Simulation summary

| Crystal | Symmetry | System | Theory | Remark | Result | lab value |
|---|---|---|---|---|---|---|
| TaNbVN₃ | No. 156 | substitutional sulfur impurity at the nitrogen site (next to 3 Ta and 3 V), substitution level 1/12 | DFT-LDA | - | a 2.895 angstrom; unit cell dimension c 8.396 angstrom; ⟨d⟩ from the doped site to its 6 NNs 2.267 angstrom; volume change per atom 3.735 % | - |
| ordered Sn₀.₇₅Ge₀.₂₅ | No. 122 | - | GGA-PBE | - | mean atomic volume 26.6 Å³ per atom | - |
| wurtzite CdSe | - | - | r²SCAN | - | mean atomic volume 28.9 Å³ per atom | volume = 28.05 Å³/atom (diffraction) |
| WS₂ | - | two-dimensional structure | GGA-PBEsol | - | electron affinity (EA) 3.70 eV | - |
| MoReS₄ | No. 51 | two-dimensional structure, layer count 2 | PBE+D3(BJ) | - | vacuum work function 4.43 eV | - |
| Ti2GeO6 | C222 | - | rSCAN | - | calculated band gap 4.20 eV | - |
| Cr₃Ir | No. 223 | substitutional ruthenium impurity at the iridium site, doped with 25% ruthenium | r2SCAN+rVV10 | - | mean density of states in a window of roughly ±0.4 eV centred on E_F 1.295 states/eV per atom | - |
| orthorhombic ZnCl₂(100) surface | - | 6.4-Å-thick slab | GGA-PBEsol | - | calculated lowest direct bandgap 4.397 eV | - |
| HfTiZr2O8 | C222 | - | GGA-PBEsol | - | mean atomic volume 13.4 Å³ per atom | - |
| Pb₃S₂Se | No. 164 | neutral selenium monovacancy, 36-atom host supercell, chemical potentials taken from the elemental phases | SevenNet-0 (machine-learned potential) | - | E_form 1.34 eV | - |
| NaSr₂LaTi₄O₁₂ | No. 111 | neutral titanium monovacancy, 40-atom host supercell, chemical potentials taken from the elemental phases | GGA-PBE | - | E_form 14.50 eV | - |
| ThCr2Si2-type SrCo₂P₂(101) surface | - | 3.5-Å-thick slab | GGA-PBE | - | vacuum work function 4.49 eV | - |
| ordered Ge₀.₅SiSn₀.₅C(11-20) surface | No. 156 | 3.5-Å-thick slab | GGA-PBEsol | - | electron affinity (EA) 4.18 eV | - |
| SiC | Cm | - | GGA-PBE | - | a 10.58 angstrom; lattice parameter b 3.013 angstrom; unit cell dimension c 7.821 angstrom | - |
| MgSiN2 | R3m | (11-20) surface, 4.6 Å film | PBE+D3(BJ) | - | calculated band gap 1.27 eV | bulk MgSiN2 (wurtzite-type superstructure, orthorhombic, Pna21): band gap = 5.6 eV (powder, X-ray absorption and emission spectroscopy) |
| HfSnS₄ | No. 74 | - | DFT-LDA | - | calculated energy gap between occupied and unoccupied states 0.153 eV | - |
| ordered Sr₀.₅Ca₁.₅ZnN₂ | No. 38 | - | r²SCAN | doubtful: it includes the strain energy of another functional's geometry | ΔE_f -0.83 eV atom⁻¹ | - |
| alpha-quartz SiO2 | P3121 | (0001) surface, 9.2 Å film | PBE0@PBE | - | electron affinity (EA) 3.90 eV | SiO2 (amorphous): electron affinity = 0.9 eV (300 K, approximate) |
| ordered Mg₀.₅Zn₀.₅O(110) surface | No. 123 | 10.6-Å-thick slab | GGA-PBEsol | - | E_surf 0.86 J/m^2 | - |
| Cs₂Se₃ | No. 36 | - | GGA-PBE | - | reciprocal of the direction-averaged inverse hole effective mass 2.605 m_e | - |
| ordered Mg₀.₂₅Zn₀.₇₅O(010) surface | No. 8 | 6.5-Å-thick slab | DFT-LDA | - | ionization energy 6.23 eV | - |
| ordered Sn₀.₅Ge₀.₅O₂(100) surface | No. 65 | 6.5-Å-thick slab | DFT-LDA | - | ionization energy 8.56 eV | - |
| HfZr₂Ni₃Sn₃ | No. 44 | - | r2SCAN+rVV10 | doubtful: it includes the strain energy of another functional's geometry | ΔE_f -0.75 eV atom⁻¹ | - |
| RhO₂(001) surface | No. 136 | 4.7-Å-thick slab | GGA-PBE | - | mean density of states in a window of roughly ±0.2 eV centred on E_F 1.076 states/eV per atom | - |